Computed values

At the LC-ωPBE level, lithium lanthanum antimonide (Li3LaSb2) (P-3m1) shows a V/N of 22.6 Å3/atom.

At the PET-OMAD-S (machine-learned potential) level, Pb7S5Se2 (R-3m) shows a second-order elastic constant C44 of 44.54 GPa, a Voigt-Reuss-Hill Poisson ratio ν_VRH of 0.296, a longitudinal sound speed in the polycrystalline material of 3.265 km s⁻¹, a polycrystalline shear wave velocity of 1.757 km s⁻¹ and a θ_D from elastic constants of 195.9 K.

According to PBEsol on HSE06 bands + SOC, wurtzite BeSe (remark: doubtful) has an electron mobility averaged over all directions at 300 K of 242.0 cm2/V·s, an electron mobility perpendicular to the c axis at 300 K of 200.3 cm2/V·s, a μ_n (∥ c, T = 300 K) of 325.4 cm2/V·s, a 300 K electron mobility averaged within the strain plane of 262.8 cm2/V·s, an electron mobility perpendicular to the strained plane at 300 K of 200.3 cm2/V·s and an in-plane (ab) hole mobility at 300 K of 389.9 cm2/V·s.

At the DFT-PBEsol level, AlBi2Ga3P2 (Amm2) shows a V/N of 25.4 Å3/atom.

According to hybrid DFT (HSE06), As2Cd2PSbSi2 (C2) (+2% uniaxial strain along [010], other dimensions held) (remark: without LO-TO splitting) has a top zone-centre optical mode of 449 cm^-1.

According to HISS, Cu2Eu2GeSi (P-6m2) (on the lattice of Ca2Cu2SiGe) (remark: doubtful: it relaxed to a cell whose proportions differ from the given one's by over 8%; without LO-TO splitting) has a top zone-centre optical mode of 315 cm^-1.

At the optB88-vdW+U+SOC level, MnTe (Cmc21) (+2.4% biaxial strain in the (100) plane) shows a net magnetic moment μ of 0.00 μ_B/atom.

According to HSE12+SOC, bismuth oxide (Bi4O7) (P-1) has a calculated bandgap of 2.46 eV. As measured, it has a band gap of 1.89 eV (optical gap quoted from earlier work).

According to PBEsol+DMFT, Co2AgGa2 intermetallic (P-3m1) has a maximum PM-phase persistent d-shell moment of 0.424 μ_B, a highest instantaneous on-site magnetic moment of the d electrons of 1.460 μ_B and a QP mass enhancement of 1.709.

According to r2SCAN+SOC, PtAu intermetallic (P4/nmm) has a density of states within about 0.2 eV of the Fermi energy of 0.675 states/eV per atom and a mean Fermi velocity ⟨v_F⟩ of 4.791 10⁵ m/s.

At the hybrid DFT (HSE06) level, B4 MgSe (-1.2% biaxial strain in the (10-10) plane) shows a calculated E_g (direct) of 3.672 eV. Experiment gives unstrained MgSe (zinc blende, F-43m) a band gap of 4.05 eV (300 K).

According to DFT-PBEsol, magnesium mercury telluride (Mg3HgTe4) (P-43m) (at 2 GPa) has a V/N of 32.1 Å3/atom.